DFT results

compound & symmetry & theory & result & measured \\
\hline
trigonal K$_{3}$TlTe$_{2}$O$_{6}$ & P$\bar{3}$ & DFT-HSE06 & calculated smallest direct band-gap energy E$_{g}$,dir 4.08 eV & - \\
trigonal BeSrSbH & P3m1 & DFT-HSE06 & calculated smallest direct band-gap energy E$_{g}$,dir 2.76 eV & - \\
monoclinic VZnBaF$_{7}$ & P2$_{1}$/c & DFT-HSE06 & calculated smallest direct band-gap energy E$_{g}$,dir 3.62 eV; calculated SOC-corrected band gap 3.60 eV & - \\
triclinic Fe$_{2}$B$_{2}$O$_{5}$ & P$\bar{1}$ & DFT-HSE06 & calculated smallest direct band-gap energy E$_{g}$,dir 3.62 eV & band gap = 3.6 eV (absorption edge from diffuse reflectance) \\
orthorhombic Ag$_{2}$O$_{3}$ & Fdd2 & DFT-HSE06 & calculated smallest direct band-gap energy E$_{g}$,dir 1.96 eV; calculated SOC-corrected band gap 1.71 eV & - \\
rhombohedral Tl$_{2}$GeTeO$_{6}$ & R3 & r²SCAN+rVV10 & calculated smallest direct band-gap energy E$_{g}$,dir 2.68 eV & - \\
orthorhombic InLaSrO$_{4}$ & Pmc2$_{1}$ & DFT-HSE06 & calculated smallest direct band-gap energy E$_{g}$,dir 4.07 eV; calculated SOC-corrected band gap 3.96 eV & - \\
mullite-type Ga$_{4}$Bi$_{2}$O$_{9}$ & - & DFT-PBEsol & calculated smallest direct band-gap energy E$_{g}$,dir 2.88 eV & band gap = 2.75 eV (powder) \\
cubic Al$_{2}$SrO$_{4}$ & Fd$\bar{3}$m & DFT-HSE06 & calculated smallest direct band-gap energy E$_{g}$,dir 5.48 eV; D$_{calc}$ 4.23 g cm⁻³; decomposition energy (negative if stable) 323 meV/atom & Al2SrO4 (P21): band gap = 6.5 eV \\
orthorhombic WZr$_{3}$N$_{6}$ & Iba2 & DFT-HSE06 & calculated smallest direct band-gap energy E$_{g}$,dir 2.42 eV; calculated SOC-corrected band gap 2.39 eV & - \\
tetragonal Ga$_{2}$MgSiN$_{4}$ & I$\bar{4}$2m & DFT-HSE06 & calculated smallest direct band-gap energy E$_{g}$,dir 4.42 eV & - \\
rock salt CrN & - & DFT-HSE06 & calculated smallest direct band-gap energy E$_{g}$,dir 1.88 eV & - \\
thortveitite-type Sc$_{2}$Ge$_{2}$O$_{7}$ & - & DFT-HSE06 & calculated smallest direct band-gap energy E$_{g}$,dir 6.40 eV; calculated SOC-corrected band gap 6.36 eV; D$_{calc}$ 4.21 g cm⁻³; decomposition energy (negative if stable) -7 meV/atom & - \\
trigonal Sc$_{2}$YN$_{3}$ & P$\bar{3}$m1 & DFT-HSE06 & calculated smallest direct band-gap energy E$_{g}$,dir 1.76 eV; D$_{calc}$ 4.94 g cm⁻³; decomposition energy (negative if stable) 54 meV/atom & - \\
monoclinic CuBaS$_{3}$ & P2$_{1}$/c & DFT-HSE06 & calculated smallest direct band-gap energy E$_{g}$,dir 1.50 eV; calculated SOC-corrected band gap 1.50 eV & - \\
tetragonal PbBaBr$_{2}$F$_{2}$ & P4mm & DFT-HSE06 & calculated smallest direct band-gap energy E$_{g}$,dir 4.39 eV; calculated SOC-corrected band gap 3.79 eV; D$_{calc}$ 6.23 g cm⁻³ & - \\